DFT results

Crystal  Space group  Case  Method  Mean atomic volume [Å^3/atom]  experimental value
Ru3Ni5Ge2Si2  P3m1, #156  -0.8% biaxial strain in the (0001) plane  PBEsol  11.8  -
CuCd  Pm-3m, #221  +1% biaxial strain in the (001) plane  optB88-vdW  16.4  -
yttrium orthoaluminate (YAlO3)  R-3c, #167  +1% uniaxial strain along [0001]  PBE  10.4  unstrained YAlO3 (P63/mmc): volume 12.34 Å³/atom (diffraction)
AlB7N8  Cmm2, #35  -  PBE+D3(BJ)  9.2  -
BaPt2Se3  P4_12_12, #92  -  PBE  27.9  -
Li2SrGa2  I4/mmm, #139  +2% biaxial strain in the (001) plane  PBEsol  22.0  -
CoPd2NiGe4  Pm, #6  at 12 GPa  LDA  13.2  -
SrAgAs  P6_3/mmc, #194  -  PBE+D3(BJ)  24.2  volume 24.55 Å³/atom (diffraction)
Co7NiSi8  R3, #146  -  rSCAN  10.6  -
AgPd6AuSn4  P-3m1, #164  at 3 GPa  r2SCAN  16.9  -
antiperovskite Co3SnC  -  -  WC  11.1  -
PbSi3C2Ge2  P3m1, #156  -  GFN1-xTB (tight binding)  17.3  -
Mn3AuZn2  Cmmm  -1.6% uniaxial strain along [001]  MACE-MPA-0 (machine-learned potential)  14.7  -
NbW2CN2  P3m1  at 4 GPa  r2SCAN  12.4  -
Ti4NiCu3Al4  Pm, #6  -1.5% biaxial strain in the (001) plane  PBE  14.3  -
epsilon-iron monosilicide  P2_13, #198  -  MACE-MPA-0 (machine-learned potential)  10.7  -